Crystal  Space group  Case  observed  Theory  Remark  Result
Pt2Se2Y7  Imm2, no. 44  -  -  OFR2  -  density of states N(E) averaged over approximately EF ± 0.4 eV 0.808 states/eV per atom
Ni3RuY4 (110) surface  P4/mmm, no. 123  4.7 Å film  -  HSE06 hybrid DFT  -  calculated bandgap energy 0.00 eV
NbReS4  P-1  -  -  r2SCAN meta-GGA  doubtful: it includes the strain energy of another functional's geometry  formation enthalpy -0.92 eV/atom
N2OTi2  Cmc2_1, no. 36  -  -  SevenNet-l3i5 (machine-learned potential)  -  formation enthalpy -1.86 eV/atom
As2Te3  C2/m  -  As2Te3 (R-3m): bulk modulus 37 GPa (295 K, synchrotron powder XRD in a diamond anvil cell)  rVV10  -  K0 39 GPa
GaNbO4 (110) surface  I4_1md, no. 109  4.6 Å film  -  DFT (PBEsol)  -  surface energy σ 0.82 J/m2
AlHf3N  Cmcm, no. 63  Pb incorporated on the Al sublattice, 1 in 6  -  DFT (PBEsol)  -  density of states N(E) averaged over approximately EF ± 0.4 eV 0.485 states/eV per atom
elpasolite Cl6Cs2FeNa (110) surface  -  14.5 Å film  -  r2SCAN+rVV10  doubtful: it includes the strain energy of another functional's geometry  surface energy σ 0.32 J/m2
RhZn  -  (110) film, about 10 Å thick, with Au for the outermost Rh  -  r2SCAN meta-GGA  doubtful  density of states N(E) averaged over approximately EF ± 0.2 eV 0.396 states/eV per atom
InNi2Sn2  -  thin film exposing the (100) face, about 9 Å thick ({100} on the underlying tetragonal axes)  -  v2-sregTM  -  E_vac − EF 4.44 eV
AuP5Sr8  I-4, no. 82  neutral vacant P site (site 1 of 2), 28-atom cell  -  MS1  -  total spin magnetic moment of the cell 0.999 μ_B; highest spin moment of any atom 0.032 μ_B
GaNi2Sc3 (110) surface  P4/mmm, no. 123  9.0 Å film  -  DFT (PBEsol)  -  density of states N(E) averaged over approximately EF ± 0.2 eV 0.732 states/eV per atom
Fe5Ni2PdPt2  P4/mmm, no. 123  -  -  HSE06 hybrid DFT  -  net magnetization 1.84 μ_B/atom
AlAs4In3  Pm, no. 6  neutral vacant Al site (site 1 of 2), 32-atom cell, from the pure elements  -  DFT (PBEsol)  doubtful  formation energy E_f 3.39 eV
CdMgS2 (010) surface  Cm, no. 8  10.2 Å film  -  DFT-LDA  -  ionization energy 6.38 eV
Mo5Nb5Si6  P1, no. 1  neutral interstitial N atom, 32-atom cell  -  r2SCAN meta-GGA  -  density of states N(E) averaged over approximately EF ± 0.4 eV 0.552 states/eV per atom